{"compound": "Ta2NiS5", "space_group": "Cmcm", "system": "sheet, 2 layers", "method": "rev-vdW-DF2", "work function [eV]": 5.7}
{"compound": "SbSn₂", "space_group": "P2", "method": "r2SCAN meta-GGA", "density of states within about 0.4 eV of the Fermi level [states/eV per atom]": 0.444}
{"compound": "SnPtS₄", "space_group": "P2/m", "system": "two-dimensional crystal, 2L", "method": "PBE+D3(BJ)", "ionization potential [eV]": 6.1}
{"compound": "Al4N3P", "space_group": "P3m1", "system": "(11-20) surface, 6.5 Å film", "method": "r2SCAN meta-GGA", "surface energy [J/m2]": 1.1}
{"compound": "HfSe₂", "system": "V_Se⁰ in a sheet, with +1% equibiaxial in-plane strain applied to a 36-atom cell", "method": "DFT (PBEsol)", "height between the outermost atoms [Å]": 3.337, "mean outward shift of the defect site's first shell of neighbours [Å]": 0.401, "largest shift of a host atom [Å]": 0.402}
{"compound": "InGaN2", "space_group": "Cm", "system": "(010) surface, 10.1 Å film", "method": "HSE06@PBE", "ionization potential [eV]": 6.2}
{"compound": "MnP-type NiSi", "space_group": "Pnma", "method": "DFT (PBE)", "density of states within about 0.2 eV of the Fermi level [states/eV per atom]": 0.266}
{"compound": "beta-Y2Si2O7", "space_group": "C2/m", "method": "DFT (PBEsol)", "lattice constant a [Å]": 6.854, "lattice constant b [Å]": 8.966, "lattice constant c [Å]": 4.740, "density [g/cm³]": 4.030, "mean distance to the nearest neighbour [Å]": 1.746, "β of the conventional cell [°]": 101.8, "expt.": "a = 6.873, b = 8.97, c = 4.718 Å (298 K, on the paper's own axes), density 4.05 g/cm³ (keiviite, monoclinic, thortveitite group)"}
{"compound": "Cu₂O(111)", "space_group": "Pn3̄m", "system": "7.3 Å thick layer", "method": "DFT (PBEsol)", "surface energy [J/m2]": 0.9}
{"compound": "beta-NiAs₂(100)", "system": "9.5 Å thick layer", "method": "DFT (PBEsol)", "mean distance to the nearest neighbour [Å]": 2.280, "distance between the film's outermost nuclei [Å]": 8.857, "shortest distance between two atoms [Å]": 2.239}
{"compound": "Pd5NiTe6", "space_group": "P-3m1", "system": "Bi substituting for Te (site 2 of 3), 16.7% Bi", "method": "DFT (PBEsol)", "density of states within about 0.4 eV of the Fermi level [states/eV per atom]": 0.556}
{"compound": "Si₂CGe", "space_group": "Pmm2", "system": "Ga_Si (next to 2 Ge and 2 Si), 1 out of 16", "method": "MACE-MPA-0 (machine-learned potential)", "remark": "doubtful: it relaxed to a cell whose proportions differ from the given one's by over 8%", "substitution energy [eV]": 0.0}
{"compound": "ScInN₂", "space_group": "R3̄m", "method": "MACE-MPA-0+D3(BJ) (machine-learned potential)", "shear modulus (Hill average) [GPa]": 109.7, "Young's modulus (Hill average) [GPa]": 273.4, "elastic constant C11 [GPa]": 358.8, "elastic constant C12 [GPa]": 113.4, "elastic constant C13 [GPa]": 88.75, "elastic constant C33 [GPa]": 321.9}
{"compound": "Al2CO", "space_group": "P-6m2", "system": "P substituting for C, 1 in 8", "method": "mBJ", "net spin moment of the cell [μB]": 1, "largest spin moment on one atom [μB]": 0.065}
{"compound": "Ga₄Sb₃As", "space_group": "P4̄3m", "method": "DFT (PBE)", "density of states within about 0.4 eV of the Fermi level [states/eV per atom]": 0.045, "highest zone-centre vibration of the computed cell [cm⁻¹]": 220.1, "energy of mixing from GaSb and GaAs in the F-43m structure [meV/atom]": 21.00}
{"compound": "wurtzite SiGe", "space_group": "P63mc", "system": "(11-20) surface, 5.9 Å film, hydrogen-capped", "method": "rev-vdW-DF2", "calculated band gap [eV]": 2.3, "expt.": "Si0.5Ge0.5 (alloy, amorphous): optical gap 1.43 eV (film, hydrogenated a-Si,Ge:H, about 50 at.% Ge, magnetron sputtered, Tauc plot)"}
{"compound": "Pb₂Si₃C₅", "space_group": "C2", "system": "Pbᵢ⁰, 30-atom simulation cell", "method": "HSE06@PBE", "calculated widest gap near the Fermi level [eV]": 0.784, "calculated gap between filled and empty levels [eV]": 0.784}
{"compound": "ZrSiN₂O", "space_group": "Cc", "method": "DFT (PBEsol)", "density [g/cm³]": 3.535, "mean distance to the nearest neighbour [Å]": 1.731, "lattice constant a [Å]": 10.12, "lattice constant b [Å]": 5.670, "lattice constant c [Å]": 5.347, "β of the conventional cell [°]": 91.31}
{"compound": "SrCl2", "space_group": "Pnnm", "system": "(010) surface, 10.0 Å film", "method": "r²SCAN+D3(BJ)", "ionization potential [eV]": 7.9}
{"compound": "B2 TiRu", "space_group": "Pm3̄m", "method": "PET-OMat-S (machine-learned potential)", "volume [Å³/atom]": 15, "expt.": "volume 14.47 Å³/atom (diffraction)"}
{"compound": "Al", "method": "DFT (PBE)", "volume [Å³/atom]": 17, "expt.": "volume 16.60 Å³/atom (diffraction)"}
{"compound": "HfZrSn₂S₈", "space_group": "C2/m", "method": "HSE06 hybrid DFT", "remark": "doubtful: it includes the strain energy of another functional's geometry", "energy of mixing from ZrSnS4 and HfSnS4 in the Imma structure [meV/atom]": 0.107}
{"compound": "Ni₂HfTiO₆", "space_group": "R3", "system": "Fe_Ni (site 1 of 2), 1 out of 8", "method": "DFT (PBEsol)", "remark": "doubtful", "net spin moment of the cell [μB]": 14, "largest spin moment on one atom [μB]": 1.509}
{"compound": "TiSn₄S₁₀", "space_group": "C2/m", "system": "two-dimensional crystal, 2L", "method": "PBE+D3(BJ)", "electron affinity [eV]": 5.8}